DFT results

| Crystal | Symmetry | Case | Functional | Result | experiment |
|---|---|---|---|---|---|
| AlB2-type yttrium diboride | - | under 12 GPa | r2SCAN | volume 11.4 Å^3/atom | YB2 (P6/mmm) at ambient pressure: volume 12.12 Å³/atom (diffraction) |
| zinc-blende AlP | F-43m | at 2 GPa | PBEsol | volume 20.0 Å^3/atom | - |
| α-hafnium | - | - | PBE | electronic DOS in a window of about ±0.2 eV centered on the Fermi energy 0.781 states/eV per atom; Fermi-surface average of vF 4.002 10⁵ m/s | - |
| Na2MoO4 (sodium molybdate) | Fd-3m | - | RPBE | volume 14.8 Å^3/atom | volume 13.50 Å³/atom (298 K, diffraction) |